When PtAg3 in Cmmm is calculated with PET-OMat-S (machine-learned potential), the E_form is 0.0 eV/atom. When orthorhombic AgAuS in No. 63 is calculated with rSCAN (remark: doubtful: it includes the strain energy of another functional's geometry), the E_form is 0.0 eV/atom. When hexagonal NbSiC2 in No. 186 is calculated with GGA-PBEsol, the E_form is 0.1 eV/atom. When MgZn4O5 in I-4 is calculated with MACE-MPA-0 (machine-learned potential), the E_form is -1.8 eV/atom. When orthorhombic Au2Se3 in No. 43 is calculated with LAK (remark: doubtful: it includes the strain energy of another functional's geometry), the E_form is 0.0 eV/atom. As measured, PtSb2 (Pa-3) has a formation enthalpy of -159.6 kJ/mol (powder, high-temperature direct synthesis calorimetry). We ran GGA-PBEsol on pyrite-type PtSb2 in Pa-3 and found that its E_form is -0.5 eV/atom. When tetragonal NbWMo2Si8 in No. 119 is calculated with SCAN (remark: doubtful: it includes the strain energy of another functional's geometry), the E_form is -0.4 eV/atom. Experimentally, LiNbO3 (R3c) has a formation enthalpy of -1338 kJ/mol. We ran GGA-PBE on paraelectric LiNbO3 (remark: doubtful: it includes the strain energy of another functional's geometry) and found that its E_form is -2.5 eV/atom. We ran SCAN on LaBi2RuO6 in R3 (remark: doubtful: it includes the strain energy of another functional's geometry) and found that its E_form is -1.7 eV/atom. When Ta2Nb2WC5 in R-3m is calculated with PET-MAD-S 1.6 (machine-learned potential), the E_form is -0.5 eV/atom. When trigonal MoIr in No. 164 is calculated with TPSS (remark: doubtful: it includes the strain energy of another functional's geometry), the E_form is 0.1 eV/atom. We ran r²SCAN on Ta2VW3 in Cmmm (remark: doubtful: it includes the strain energy of another functional's geometry) and found that its E_form is 0.0 eV/atom.